{"formula": "In3Al4PAs6", "sg": "Cm, monoclinic", "xc": "HSE06@PBE", "theoretical VBM–CBM gap [eV]": 1.42}
{"formula": "Li2Mg2AsP", "sg": "P-4m2", "xc": "HSE06@PBE", "theoretical VBM–CBM gap [eV]": 1.94}
{"formula": "ZnCdS2", "sg": "Cm", "xc": "HSE06@PBE", "theoretical VBM–CBM gap [eV]": 2.56}
{"formula": "Au3Bi(100)", "sg": "Pmmn, orthorhombic", "case": "4.6 Å thin film", "xc": "GGA-PBEsol", "theoretical VBM–CBM gap [eV]": 0.00}
{"formula": "zinc-blende cadmium sulphide", "sg": "F-43m, cubic", "xc": "LDA", "theoretical VBM–CBM gap [eV]": 0.95, "lab value": "band gap = 2.42 eV (sphalerite, 298 K)"}
{"formula": "In3Al3SbP2As3", "sg": "P31m, trigonal", "xc": "r²SCAN", "theoretical VBM–CBM gap [eV]": 1.20}
{"formula": "zinc-blende gallium nitride", "sg": "F-43m, cubic", "xc": "r²SCAN", "theoretical VBM–CBM gap [eV]": 2.17, "lab value": "band gap = 3.27 eV (zincblende, direct)"}
{"formula": "CrWMo2O12", "sg": "P4, tetragonal", "xc": "B3LYP", "remark": "doubtful: the step to a band edge, which was taken from another method's bands, may not hold here", "theoretical VBM–CBM gap [eV]": 0.18}
{"formula": "NiCu2Al(11-20)", "sg": "R-3m, rhombohedral", "case": "6.5 Å thin film", "xc": "r²SCAN", "theoretical VBM–CBM gap [eV]": 0.00}
{"formula": "ordered GeS0.5Se0.5", "sg": "P2_1/m, monoclinic", "case": "freestanding sheet, 2 ML", "xc": "HSE06@PBE", "theoretical VBM–CBM gap [eV]": 1.58, "lab value": "bulk GeS0.5Se0.5 (alloy, Pnma): band gap = 1.38 eV (polarised absorption and photoreflectance)"}
{"formula": "LiBeP", "sg": "P4/nmm", "xc": "GGA-PBE", "theoretical VBM–CBM gap [eV]": 1.17}
{"formula": "antifluorite Mg2Ge", "sg": "Fm-3m", "case": "(111) surface, 11.1 Å film", "xc": "rSCAN", "theoretical VBM–CBM gap [eV]": 0.78, "lab value": "bulk Mg2Ge (Fm-3m): band gap = 0.57 eV (0 K, indirect)"}
{"formula": "ordered Ga0.5Al0.5P0.5Sb0.5(11-20)", "sg": "R3m, rhombohedral", "case": "4.1 Å thin film", "xc": "GGA-PBE", "theoretical VBM–CBM gap [eV]": 0.66}
{"formula": "cubic spinel cadmium indate", "xc": "HSE06@PBE", "theoretical VBM–CBM gap [eV]": 2.48}
{"formula": "tetragonal zinc fluoride", "xc": "GW (G₀W₀@PBEsol)", "theoretical VBM–CBM gap [eV]": 7.06, "lab value": "band gap = 7.0 eV"}
{"formula": "InGaAl2P4", "sg": "P3m1", "case": "(11-20) surface, 5.9 Å film", "xc": "HSE06@PBE", "theoretical VBM–CBM gap [eV]": 1.84}